Ga7P4As2Sb [R3m] by HSE06 (remark: doubtful: it includes the strain energy of another functional's geometry) -> enthalpy of formation -0.42 eV atom⁻¹
CoGaIrSc [F-43m, no. 216] by HSE06 -> enthalpy of formation -0.67 eV atom⁻¹
Au3Cr [Pm-3m, no. 221], constrained to the CrIr3 lattice by HSE06 -> net magnetic moment μ 1.19 μB/atom
BaO5Ti2 [C2, no. 5] by r2SCAN+rVV10 -> computed E_gap 2.54 eV [experiment: band gap = 3.4 eV (single crystal, optical absorption edge)]
SnSi3 [P-4m2], +3% uniaxial strain along [100], other dimensions held by HSE06 -> computed E_gap 0.76 eV
Au4MnSc [P4/mmm, no. 123] by rVV10 -> net magnetic moment μ 0.63 μB/atom
Li2SrCaBi2 [P-3m1] by PET-MAD-S 1.6 (machine-learned potential) -> bulk elastic modulus 29 GPa
4H-ZnS [P63mc], at 7.5 GPa by r²SCAN -> relative volume change -7.704 %
Zr4Fe2Pd2Bi3Sb [C2], on the lattice of Zr4Fe2Ni2Bi3Sb by HSE06 -> computed E_gap 1.10 eV
HfMo [Fd-3m, no. 227] by PBEsol -> wavenumber of the lowest-lying optical phonon at the Brillouin zone centre (negative if imaginary) 126.7 1/cm
MgPt6Si [P4/mmm] by PBEsol -> DOS within ~0.2 eV of E_F 0.616 states/eV per atom, Voigt–Reuss–Hill shear modulus 89.19 GPa, aggregate Young's modulus Y (VRH) 237.8 GPa, C11 311.9 GPa, C12 204.1 GPa, C13 191.5 GPa
Ir5Rh [P4/mmm, no. 123] by r²SCAN -> ρ_0λ along c 4.638 10⁻¹⁶ Ω m²
Cl4CsKPd [Pmmm, no. 47], (001) in-plane biaxial strain of +1.5% by PET-MAD-S 1.6 (machine-learned potential) -> strain-induced change in total energy 1.253 meV atom⁻¹, half-trace of the in-plane stress tensor (compression negative) 0.392 GPa
Nb2Cr3Mo [R-3m], +1% biaxial strain in the (0001) plane by PBEsol (remark: without LO-TO splitting) -> highest optical phonon frequency at Γ 399 1/cm
GeSi5 [I-4m2], -1% uniaxial strain along [110] by PBEsol -> computed E_gap 0.31 eV
Ta4NbW [C2/m] by PBEsol -> DOS within ~0.2 eV of E_F 1.120 states/eV per atom